Computed values

compound & symmetry & system & measured & method & remark & result \\
\hline
lead(II) carbonate & Pmmn, No. 59 & - & PbCO3 (cerussite, Pnma): refractive index = 2.08 (at 589 nm, single value) & r²SCANh & - & energy at which optical absorption first reaches 10 per micrometre 5.237 eV; reflectance (589 nm) 12.25 %; refractive index n (λ = 589 nm) 2.077; Im(ñ) at 589 nm 0.000; refractive index n (λ = 193 nm) 2.762; Im(ñ) at 193 nm 0.801 \\
TaC & P63/mmc & started as NiAs type & - & LAK & - & electronic DOS in a window of about ±0.2 eV centered on the Fermi energy 0.343 states/eV per atom; ⟨v$_F$⟩ 5.419 10⁵ m/s; ΔE relative to the B1 phase 333.2 meV per atom \\
FeC$_4$O$_4$ & Ibam, No. 72 & uniaxial strain ∥ [100]: +2%, transverse dimensions constant & - & MS-PBEl & - & harmonic average of the effective mass of holes over crystal directions 3.499 mₑ \\
Fe7Si & I4/mmm & - & - & BEEF-vdW & - & heat of formation -0.15 eV atom⁻¹ \\
AuCuO & P2$_1$/m, No. 11 & - & - & HSEsol & - & calculated band gap E$_g$ 1.44 eV \\
lutetium orthoarsenate & P2$_1$/c, No. 14 & - & LuAsO4 (I41/amd): volume = 12.53 Å³/atom (diffraction) & DFT-PBEsol & - & average volume per atom 10.8 Å³/atom \\
Ga$_8$P$_4$As$_3$Sb & P3m1, No. 156 & - & - & DFT-r2SCAN & - & heat of formation -0.41 eV atom⁻¹ \\
PbZn$_4$Te$_5$ & R$\bar{3}$m, No. 166 & under 1 GPa & - & DFT-r2SCAN & doubtful & electronic DOS in a window of about ±0.2 eV centered on the Fermi energy 0.236 states/eV per atom \\
Pb$_2$CdZnSe$_4$ & Pm, No. 6 & - & - & DFT-PBEsol & - & average volume per atom 30.4 Å³/atom \\
InZrCu$_4$ & F$\bar{4}$3m, No. 216 & - & - & DFT-PBEsol & - & electronic DOS in a window of about ±0.2 eV centered on the Fermi energy 0.641 states/eV per atom \\
HfIr$_5$Al$_4$ & P4/mmm, No. 123 & - & - & DFT (LDA) & - & electronic DOS in a window of about ±0.2 eV centered on the Fermi energy 0.230 states/eV per atom \\
Ca$_2$Cu$_3$Ga & R$\bar{3}$m, No. 166 & - & - & DFT-HSE06 & - & heat of formation -0.18 eV atom⁻¹ \\